{"compound": "CaMg4Au2", "space_group": "P42/mnm, No. 136", "method": "DFT-r2SCAN", "density ρ [g/cc]": 5.75, "energy above the convex hull of competing phases [meV atom⁻¹]": 19, "atomisation energy per atom [eV/atom]": 2.78, "DOS at the Fermi level [per eV per atom]": 0.38}
{"compound": "In2AlAs3", "space_group": "I-4m2, No. 119", "method": "r²SCAN+rVV10", "BTE-calculated LTC along the a axis at 300 K using r2SCAN [W/(m·K)]": 20.22, "r2SCAN lattice thermal conductivity κL in the b direction at 300 K from the phonon Boltzmann equation [W/(m·K)]": 20.22, "lattice thermal conductivity along [001] at 300 K obtained by solving the BTE with r2SCAN force constants [W/(m·K)]": 12.76, "Λ at κ_cum/κL = 0.5 (r2SCAN phonon BTE, 300 K) [nm]": 268.3, "direction-averaged phonon thermal conductivity of the isotopically pure crystal at 300 K from the Boltzmann transport equation with r2SCAN [W/(m·K)]": 17.76, "r2SCAN+rVV10 four-phonon scattering fraction for heat-carrying modes at 300 K [%]": 15.2}
{"compound": "LiSbO3", "space_group": "R3c, No. 161", "method": "Boltzmann equation in r²SCAN", "fractional contribution of intermode tunnelling to κph at T = 300 K from the phonon Boltzmann equation in r2SCAN [%]": 2.06, "r2SCAN Boltzmann-transport lattice thermal conductivity anisotropy (highest/lowest direction) at 300 K": 1.43, "minimum over directions of the r2SCAN lattice thermal conductivity (LTC) at 300 K [W/(m·K)]": 15.6, "r2SCAN BTE mode-averaged phonon linewidth normalized by frequency at 300 K [%]": 1.16, "direction-averaged lattice contribution to the thermal conductivity at 300 K from Boltzmann transport theory at the r2SCAN level [W/(m·K)]": 17.88}
{"compound": "hexagonal TaB2", "method": "r²SCAN, for the best-conducting or the mean polarisation", "remark": "above a zero of ε1 at 3.72 eV that is too damped to count", "lowest plasmon energy (best-conducting or mean polarization) [eV]": 23.82}
{"compound": "Cs2ZnTiS4", "space_group": "Fddd", "method": "HSEsol", "magnetic moment per atom [μB per atom]": 0.00}
{"compound": "SrAg3O4", "space_group": "Pm-3n, No. 223", "method": "r²SCAN, with independent particles", "extinction coefficient k of the film at 248 nm": 1.12, "refractive index n of the film at 248 nm": 2.05}
{"compound": "LiPaPd6", "space_group": "P4/mmm, No. 123", "method": "Ziman's formula (on r²SCAN's electron-phonon coupling, with PBEsol's spin-orbit correction)", "r2SCAN phonon-limited temperature coefficient of resistivity α at 300 K with any correction for spin-orbit coupling [% per K]": 0.355}
{"compound": "monoclinic AlNbO4", "space_group": "C2/m", "method": "an optimally tuned hybrid (PBE-based, with a spin-orbit correction)", "calculated Eg,dir − Eg,fund (OT hybrid functional) [eV]": 0.25}
{"compound": "HgIn4P4S", "space_group": "R3m, No. 160", "method": "DFT-r2SCAN", "V/N [Å3/atom]": 25.8}
{"compound": "BaSrMgP2", "space_group": "Cmc21", "system": "temperature: 300", "method": "r²SCAN+rVV10", "largest principal value of the r2SCAN BTE lattice thermal conductivity tensor at 300 K [W/(m·K)]": 4.37, "direction-averaged phonon thermal conductivity of the isotopically pure crystal at 300 K from the Boltzmann transport equation with r2SCAN [W/(m·K)]": 3.31, "proportion of heat-carrying phonon scattering due to four-phonon interactions in an r2SCAN BTE calculation at 300 K [%]": 4.1, "Λ at κ_cum/κL = 0.5 (r2SCAN phonon BTE, 300 K) [nm]": 44.0, "BTE-calculated LTC along the a axis at 300 K using r2SCAN [W/(m·K)]": 4.37, "r2SCAN lattice thermal conductivity κL in the b direction at 300 K from the phonon Boltzmann equation [W/(m·K)]": 2.38}
{"compound": "B20 NiSi", "method": "DFT-r2SCAN", "bulk elastic modulus [GPa]": 204, "experiment": "bulk modulus = 161 GPa (powder, diamond anvil cell XRD at room temperature)"}
{"compound": "zinc-blende CdS", "space_group": "F-43m", "method": "r²SCAN, for one domain at 0 K", "magnitude of the longitudinal piezoelectric coefficient d33 along c [pC/N]": 0.0}